Calculations on IrPd3 in Pm-3m with PET-OMat-S (machine-learned potential) (remark: without LO-TO splitting) yield a highest zone-center phonon of 215 cm⁻¹.
Calculations on As4N6O in Pnnm with r2SCAN+D4 yield an electron effective mass of 0.35 electron masses.
With PET-MAD-S 1.6 (machine-learned potential), we obtain for CdPb2SSe2 in I4mm (remark: without LO-TO splitting) a highest zone-center phonon of 198 cm⁻¹.
Calculations on scheelite-type MoO4Sr in I41/a (under an applied pressure of 8 GPa) with PBEsol (remark: doubtful) yield a hole mass (harmonic mean over directions) of 2.242 m_e.
With PBEsol, we obtain for Sc5Ga3 in P63/mcm a calculated band gap of 0.00 eV.
With PBEsol, we obtain for O2SeTm2 in P-3m1 (lattice parameters set to Tm2O2S values) a mean distance to the nearest neighbour of 2.323 Å and a mean distance from the Se site to its 6 nearest neighbours of 2.847 Å.
With PBEsol, we obtain for CaC2 in I4/mmm (at 4 GPa) a static dielectric constant of 9.2.
With SCAN, we obtain for B2 RuTi in Pm-3m (+1.5% uniaxial strain parallel to [111]) a volume of 14.2 Å³ per atom. In the lab, unstrained RuTi (Pm-3m) shows a volume of 14.47 Å³/atom (diffraction).
Calculations on N2PbSi4Zn in P-6m2 (lattice parameters set to ZnPbGe4N2 values) with HSE06 yield a calculated band gap of 0.00 eV.
With HSE06, we obtain for Ta2V in I4/mmm an elastic Debye temperature of 246.1 K.
With rev-vdW-DF2, we obtain for orthorhombic HgO ([010] axis strained by -2.4%, remaining dimensions unchanged) (remark: doubtful) a hole mass (harmonic mean over directions) of 1.266 m_e.
Calculations on C20H17N3O3 in P1 (at 0.5 GPa) with rVV10 yield a longest distance from C to its first shell of neighbours of 1.510 Å and a change in volume of -3.338 %.